First-principles data

We ran r²SCAN on K$_{6}$H$_{4}$ClF (C2/m) and found that its bulk modulus is 17 GPa.
We ran vdW-DF-cx on Zn$_{2}$NBr (Pna2$_{1}$) and found that its calculated smallest valence-to-conduction band gap at the same k-point is 2.156 eV. As measured, it has a band gap of 3.28 eV.